## Ti₂Pb₂O₅S (space group Amm2)
SevenNet-0 (machine-learned potential) results
compression modulus: 62 GPa

## monoclinic aluminium niobate, (001) slab, 12.4 Å thin film
DFT (PBE) results
surface energy: 0.67 J/m2

## NbWCN (space group P3m1)
DFT (r2SCAN) results
density of electronic states g(E) within roughly 0.2 eV on either side of the Fermi level: 0.114 states/eV per atom

## ZnSiCS (space group R3m)
PET-OMat-S (machine-learned potential) results
minimum optical phonon frequency ω_min at the Γ point (imaginary modes negative): 137.1 cm⁻¹

## SnZnAsP (space group Cc)
r2SCAN+D3(BJ) results
CBM effective mass: 0.06 m0

## Zr2SnPtSe8, sheet
DFT (LDA) results
remark: doubtful: the cell and its end members may not have kept one structure
mixing energy relative to isostructural ZrSnSe₄ and ZrPtSe₄ sheets: 2.703 meV atom⁻¹

## tetragonal strontium titanium oxide
PBEsol+U results
cell volume per atom: 11.9 Å³ per atom
observed: volume 11.84 Å³/atom (diffraction)

## Si₃C (space group R3m), (11-20) slab, 9.9 Å thin film
DFT (PBEsol) results
computed E_gap: 0.00 eV

## zirconium oxide (space group P4₂/nmc), (100) slab, 9.0 Å thin film
hybrid DFT (HSE06) results
CBM depth below vacuum: 1.55 eV
observed: ZrO2 (phase not stated): electron affinity 2.5 eV

## willemite-II trisilicon tetranitride, neutral lithium in an interstitial position (Liᵢ), supercell of 28 atoms, under nitrogen-rich conditions
DFT (PBE) results
formation enthalpy: 4.34 eV

## In3GaAlAs5 (space group R3m), (11-20) surface, 8.4 Å film
TPSS results
CBM depth below vacuum: 3.87 eV

## Zn3SeTe2 (space group Imm2), (100) surface, 6.3 Å film
DFT (PBEsol) results
surface energy: 0.37 J/m2